Computed values

I5In7Te8 (space group P1) by r2SCAN+rVV10 -> theoretical density 5.30 g/cm^3, energy above the lowest-energy combination of other phases 23 meV/atom, cohesion energy 2.77 eV/atom
TmMgScCS2 (space group P3m1) by r²SCAN -> average volume per atom 16.9 Å3/atom
AlLiMg7O15V6 (space group P1) by r2SCAN+U -> ΔHf -2.65 eV/atom
Al2FeMn3N8Ta2 (space group Pc) by r²SCAN -> bulk modulus B0 155 GPa
ScHfFe3Al (space group P63mc) by r²SCAN -> magnetic moment 0.00 μ_B/atom
M-DyO4Ta by r²SCAN -> theoretical density 9.22 g/cm^3, energy above the lowest-energy combination of other phases 5 meV/atom
IrMo2O8Sc (space group Immm) by r2SCAN+U -> highest magnetic moment on any atom 0.60 μ_B, Js 0.00 T, FM stabilisation energy against the most favourable competing order -15.7 meV per magnetic atom
Cs2Na10Pt13Cu10 (space group C2/m) by r²SCAN -> Young's modulus E 59 GPa
Al8Ba2S13 (space group Pm) by r²SCAN -> magnetic moment 0.00 μ_B/atom
CrN4Zn3 (space group Pmn2_1) by HSE06, on r2SCAN's cells -> ΔEg (HSE06) at 1% in-plane tensile strain 6.0 meV
AgHgTi2 (space group P4/nmm) by r²SCAN -> theoretical density 9.26 g/cm^3, cohesion energy 3.18 eV/atom, DOS at the Fermi level 0.50 per eV per atom
Ca5O8Sc2 (space group C2/m) by PBE0 -> ΔHf -3.24 eV/atom
BaGa4Se7 (space group Pc) by r2SCAN+rVV10 -> average volume per atom 26.2 Å3/atom; vs measured: volume 26.01 Å³/atom (93 K, diffraction)
Nb6O16Sr (space group Amm2) by derived from a search for surface states (r2SCAN) (remark: a learned potential puts a cut that couldn't be used 0.30 J/m² lower; the crystal distorts in a learned potential) -> surface band gap as a percentage of the bulk gap at the semi-local level 71 %
Na3O3Sb (space group I-43m) by derived from HSE06, and from the study of self-trapping (r2SCAN, with the carrier's self-interaction removed) -> calculated energy gap minus the level depth of the self-trapped hole polaron 3.00 eV
Cs2NiTe3 (space group P2_1/m) by r2SCAN+rVV10 -> ΔHf -0.78 eV/atom
Fe2TiAl (space group Fm-3m) by r²SCAN -> bulk modulus B0 194 GPa
C4ScTa2Zr (space group P2/m) by r²SCAN -> theoretical density 9.58 g/cm^3, energy above the lowest-energy combination of other phases -8 meV/atom, cohesion energy 7.87 eV/atom, DOS at the Fermi level 0.19 per eV per atom
BGdS3 (space group Pna2_1) by r²SCAN -> average volume per atom 19.6 Å3/atom
Au3O4Zn (space group R-3m) by r2SCAN+rVV10 -> ΔHf -0.38 eV/atom
LiTiSiO4 (space group Cmcm) by HSE06 -> magnetic moment 0.00 μ_B/atom
Bi8CdO24Sr3 (0001) surface (space group P-31m) by HSE06, as a correction to r2SCAN+rVV10 -> HSE06-calculated ionization energy (IE) 8.95 eV, electron affinity χ of the lowest-energy surface calculated with HSE06 6.70 eV
HfTaRu2 (space group Fm-3m) by r²SCAN -> highest magnetic moment on any atom 0.20 μ_B, Js 0.06 T, magnitude of the spin polarisation of the Fermi-level density of states 41 %
C2Li2 (space group Immm) by HSE06 -> calculated min. direct gap 4.68 eV